Measurements on GeO2 (P42/mnm) find a volume of 9.20 Å³/atom (diffraction).
Task: estimate the LAK result for rutile GeO₂ in P4₂/mnm.
Answer: volume 9.5 Å³ per atom

Task: estimate the DFT-PBEsol result for CsAg2F3 in Immm.
Answer: volume 18.6 Å³ per atom

Task: estimate the BEEF-vdW result for ZnPbSn₂P₃Sb in P1.
Answer: volume 28.8 Å³ per atom

Task: estimate the PET-MAD-S 1.6 (machine-learned potential) result for FrRbKH₃ in C2/m.
Answer: volume 28.1 Å³ per atom

Task: estimate the DFT-r2SCAN result for RbGeP in R3m.
Answer: volume 26.9 Å³ per atom

Experiment gives Sc2O3 (Ia-3) a volume of 11.89 Å³/atom (296 K, diffraction).
Task: estimate the DFT-r2SCAN result for Sc₂O₃ in C2/m.
Answer: volume 12.0 Å³ per atom

Q: What does DFT (LDA) give for MoZn3 in P4/mmm?
A: The volume is 13.6 Å³ per atom.

Experiment gives unstrained ZnTe (P63mc) a volume of 27.59 Å³/atom (diffraction).
Q: What does DFT-PBEsol give for hexagonal ZnTe in P6₃mc (+0.75% strain applied along the [112̄0] axis)?
A: The volume is 28.0 Å³ per atom.

Q: What does DFT-r2SCAN give for YScIn₂N₄ in I4̄m2 (biaxially strained by +4.5% in the (001) plane)?
A: The volume is 13.7 Å³ per atom.

Q: What does optB88-vdW give for Be₂Zn₂TeSe₃ in Pm?
A: The volume is 21.7 Å³ per atom.

Task: estimate the DFT (LDA) result for LaCo₂B₂ in I4/mmm (under 12 GPa pressure).
Answer: volume 11.7 Å³ per atom

Q: What does DFT-PBEsol give for B2PSb in R3m?
A: The volume is 14.7 Å³ per atom.

Task: estimate the DFT-HSE06 result for TiTaGe in I4/mmm.
Answer: volume 16.9 Å³ per atom

Experiment gives unstrained B (R-3m) a volume of 7.32 Å³/atom (diffraction).
Task: estimate the DFT-PBEsol result for alpha-B in R-3m (-1.5% uniaxial strain along [11-20]).
Answer: volume 7.1 Å³ per atom

Q: What does r2SCAN+D4 give for CaMgZn₂Al in I4̄m2?
A: The volume is 20.4 Å³ per atom.

Task: estimate the r2SCAN+D3(BJ)-ATM result for CaBrF in F4̄3m.
Answer: volume 22.1 Å³ per atom

Q: What does MACE-MPA-0 (machine-learned potential) give for Nb2CoAl8 in P4/mmm?
A: The volume is 15.4 Å³ per atom.

Task: estimate the r2SCAN+D3(BJ) result for Ag₂NaAsSe₄ in I4̄.
Answer: volume 26.8 Å³ per atom

In experiments on unstrained ZnSe (F-43m), the volume is 22.55 Å³/atom (diffraction).
Task: estimate the DFT-PBEsol result for ZnSe (+3% strain applied along the [001] axis).
Answer: volume 22.5 Å³ per atom

Task: estimate the optPBE-vdW result for KLi2P in Fm-3m.
Answer: volume 18.5 Å³ per atom

Q: What does DFT-r2SCAN give for InPSnS in R3m?
A: The volume is 26.1 Å³ per atom.

Q: What does DFT-HSE06 give for SrMgAgZn in R3m?
A: The volume is 26.8 Å³ per atom.

Task: estimate the DFT-r2SCAN result for TiFeCoSi in F-43m (-0.75% biaxial strain in the (001) plane).
Answer: volume 11.4 Å³ per atom

Task: estimate the r2SCAN+D3(BJ)-ATM result for Au₂AsPO₈ in C2.
Answer: volume 14.3 Å³ per atom

Task: estimate the rVV10 result for GeO in Pca2₁.
Answer: volume 16.9 Å³ per atom

Q: What does EAM (force field) give for Au2Ag5 in C2/m?
A: The volume is 16.9 Å³ per atom.

Q: What does DFT-PBEsol give for CeSnO4 in P4/mmm?
A: The volume is 12.2 Å³ per atom.

Task: estimate the rev-vdW-DF2 result for LaIrZn in P6̄m2 (+0.8% strain applied along the [11̄00] axis).
Answer: volume 22.1 Å³ per atom

Q: What does PET-OMat-S (machine-learned potential) give for Al₃AsSb₂ in P3m1 (under 2 GPa pressure)?
A: The volume is 27.0 Å³ per atom.

Task: estimate the rSCAN result for YScZnAg in F4̄3m.
Answer: volume 21.3 Å³ per atom

Task: estimate the DFT-HSE06 result for BaIrRhO₆ in P312 (+0.5% strain applied along the [0001] axis).
Answer: volume 14.9 Å³ per atom

Task: estimate the DFT-r2SCAN result for PtNi₂Al in I4̄m2 (remark: doubtful).
Answer: volume 12.4 Å³ per atom